compound & space group & case & functional & remark & result & measured \\
\hline
Pt2NiCu3 & C2/m & - & HSE06 & - & calculated bandgap 0.00 eV & - \\
MnV2O4 & I41/amd & Cu substituting for Mn, 1 in 4 & PBEsol & not the ground state & N(E) within ~0.4 eV of E_F 0.761 states/eV per atom; spin polarization around the Fermi energy 58.33 %; net magnetic moment of the simulation cell (spin only) 27.57 Bohr magnetons; max. atomic spin moment m_s 3.917 Bohr magnetons & - \\
anticotunnite Li2O & - & palladium substituting for lithium (3-fold site), 6.25% Pd-doped & PBEsol+SOC & - & calculated largest eigenvalue gap in the neighborhood of the Fermi level 1.381 eV; calculated E_LUMO − E_HOMO 0.477 eV & undoped Li2O (Fm-3m): band gap = 8.0 eV \\
Bi6O8S & R-3 & - & PBEsol & - & formation energy per atom -1.14 eV per atom & - \\
zirconium tungsten oxide (ZrWO4) & I41/amd & - & r2SCAN & - & a-axis lattice constant 4.969 Å; cell parameter along the c axis 10.11 Å & - \\
ordered Sr2Mg0.5Zn0.5Sb1.5As0.5 & Cm & - & PBEsol & - & formation energy per atom -0.91 eV per atom & - \\
Ge & P43212 & (100) surface, 14.8 Å film, hydrogen-capped & rMS-RPBEl & - & IP 4.79 eV & - \\
Co2Al5 intermetallic & P63/mmc & tin substituting for cobalt (12-fold site), site fraction 1/8 & MACE-MPA-0 (machine-learned potential) & - & substitutional energy 3.25 eV & - \\
LaY2In & I-4m2 & (100) surface, 7.1 Å film & MACE-MPA-0 (machine-learned potential) & - & E_surf 0.84 J/m^2 & - \\
W4Mo4Cr intermetallic & Fmmm & (010) face, 14.0 Å thick layer & HSE06 & - & work function 4.27 eV & - \\
scandium tin oxide (ScSnO2) & R-3m & - & r²SCAN+SOC & - & N(E) within ~0.4 eV of E_F 0.120 states/eV per atom & - \\
titanium vanadium antimonide (Ti6VSb2) & P-62m & lead substituting for antimony, site fraction 1/6 & r2SCAN & - & a-axis lattice constant 7.307 Å; cell parameter along the c axis 3.514 Å; average distance from the dopant site to its 9 nearest neighbors 2.898 Å; relative change in mean atomic volume 0.733 % & - \\